Q: What does DFT-r2SCAN give for the (1 0 0) surface of tetragonal PdNiAu6 (#139) (8.1 Å film) (remark: doubtful)?
A: The density of states within about 0.2 eV of the Fermi level is 0.630 states/eV per atom.

Task: estimate the PET-OMat-S (machine-learned potential) result for a neutral In vacancy (next to 3 As and 1 P) in In5Ga3P3As5 (Pmm2) (32-atom cell, from the pure elements).
Answer: defect formation energy 3.06 eV

Task: estimate the N12 result for the (010) surface of PdAgS4 (P2/c) (11.6 Å film).
Answer: calculated band gap 0.00 eV

Q: What does DFT-PBEsol give for a (110) film of Co2PtAl3 (about 8 Å thick (on the ordered crystal's own axes), with Si for the outermost Al)?
A: The net moment is 0.09 μB/atom.

Task: estimate the HISS result for a molybdenum dopant on an iodine site (site 2 of 4) in triclinic NaAuI4O12 (#1) (1 in 8).
Answer: calculated widest gap near the Fermi level 2.575 eV, calculated gap between filled and empty levels 2.575 eV, net spin moment of the cell 1 μB and largest spin moment on one atom 0.603 μB
Measurements on undoped NaAuI4O12 (P1) find a band gap of 2.6 eV.

Q: What does PET-OMAD-S (machine-learned potential) give for monoclinic Au2CuSn3 (#12)?
A: The lowest optical phonon at the zone centre (negative if imaginary) is 37.17 cm⁻¹.

Q: What does DFT-HSE06 give for monoclinic K4H2ClBr (#10)?
A: The calculated widest gap near the Fermi level is 4.633 eV and the calculated gap between filled and empty levels is 4.633 eV.

Q: What does PBEsol+DMFT give for the (110) surface of Fe3Ge (Fm-3m) (8.0 Å film)?
A: The largest lasting moment of a d shell in the paramagnet is 2.466 μB and the largest instantaneous moment of a d shell is 2.706 μB.